DFT results

LDA predicts that NbMnRuGa (F-43m) (-4.5% (001) biaxial strain) has a magnetization M of 0.08 μB/atom.
HSE06 predicts that SrCuMnGe2 (F222) (F222 configuration) (remark: not the ground state) has a magnetization M of 0.80 μB/atom.
r²SCAN predicts that HgMn3Se3Te (P3m1) (spins alternating (11-20) planes) has a magnetization M of 0.00 μB/atom.
OFR2 gives WNi7 (Fm-3m) a magnetization M of 0.19 μB/atom.
vdW-DF-cx gives Mo3InO9 (P6mm) (uniaxially strained by +2.4% along [0001]) a magnetization M of 0.04 μB/atom.
HSE06 gives gamma-MnS (P63mc) (remark: not the ground state) a magnetization M of 2.50 μB/atom.
BEEF-vdW gives GdRhGa (P-62m) a magnetization M of 2.34 μB/atom.
r²SCAN gives Fe5Pt4Ni (Pmmm) (ε_biax = +3.6% in the (001) plane, all other strains zero) a magnetization M of 1.83 μB/atom.
r2SCAN+D3(BJ) predicts that C10H24Cu2N4O8 (P-1) (under 0.5 GPa) (remark: not the ground state) has a magnetization M of 0.04 μB/atom.
Measurements on MnPtGe (P-62c) find a saturation moment per atom of 1.1 μB (powder, 1.8 K, SQUID magnetometry). v2-sregTM gives MnPtGe (P63/mmc) a magnetization M of 1.17 μB/atom.
LDA (VWN) gives CrRh2Pb (I4/mmm) (+2% biaxial strain in the (001) plane, other dimensions held) a magnetization M of 0.00 μB/atom.
HLE16 predicts that SrMnIn3 (Pm-3m) (-1% uniaxial strain along [001]) has a magnetization M of 0.00 μB/atom.